Calculated properties

* AgGaO2 (silver gallium oxide) (space group P3m1, no. 156), (11-20) face, 9.6 Å film: revPBE (remark: doubtful: the cells may differ in a second way, such as a distortion that only some of them made, so their differences needn't come from the stated change) calculated band gap 0.27 eV [experiment: bulk AgGaO2 (α, R-3m): band gap = 2.4 eV]
* Al4N3F3 (space group C2), (100) surface, 8.1 Å film: PBE0@PBE calculated band gap 3.53 eV
* In3GaSe3S (space group Pm), sheet, 2 layers: PBE+D3(BJ) calculated band gap 1.13 eV
* ZrTiN (space group Cmmm, no. 65), (010) face, 15.4 Å film: GGA-PBE calculated band gap 0.00 eV
* W2SSe3 (space group Pmn21, no. 31): HSE06@PBE calculated band gap 1.38 eV
* wurtzite CdTe (space group P63mc), (11-20) surface, 4.6 Å film: HSE06@PBE calculated band gap 2.97 eV [experiment: CdTe (P63mc): band gap = 1.47 eV (film, UV-Vis absorption)]
* NiAgAl2 (space group R-3m, no. 166), (11-20) face, 5.6 Å film: r2SCAN+rVV10 calculated band gap 0.00 eV
* MgPt2Al, (001) thin film, about 10 Å thick (on the ordered crystal's own axes), with Cd for the outermost Mg: optB88-vdW calculated band gap 0.00 eV
* BaZnF4 (barium zinc fluoride) (space group Cmc21, no. 36): r²SCAN calculated band gap 5.44 eV
* cubic aluminum phosphide, (110) face, 13.6 Å film: PW91 calculated band gap 1.07 eV [experiment: bulk AlP (F-43m): band gap = 2.45 eV (300 K, indirect)]
* BiSbTe3 (space group R3m), sheet, 2 layers: HSE calculated band gap 0.70 eV
* Hf2CSi (space group Pmc21, no. 26): GGA-PBE calculated band gap 0.00 eV
* Pt2GeSi (space group Pmma, no. 51), (100) face, 7.3 Å film: LDA calculated band gap 0.00 eV
* trirutile magnesium tantalate, (001) face, 18.4 Å film: HSE06@PBE calculated band gap 4.70 eV [experiment: bulk MgTa2O6 (P42/mnm): band gap = 4.28 eV (absorption edge in optical transmission)]
* beta-gallium oxide (space group C2/m, no. 12): rev-vdW-DF2 calculated band gap 2.48 eV [experiment: band gap = 4.9 eV (monoclinic)]
* MgZnO2 (space group R-3m, no. 166): HSEsol calculated band gap 4.01 eV [experiment: Mg0.5Zn0.5O (alloy): band gap = 4.5 eV (film)]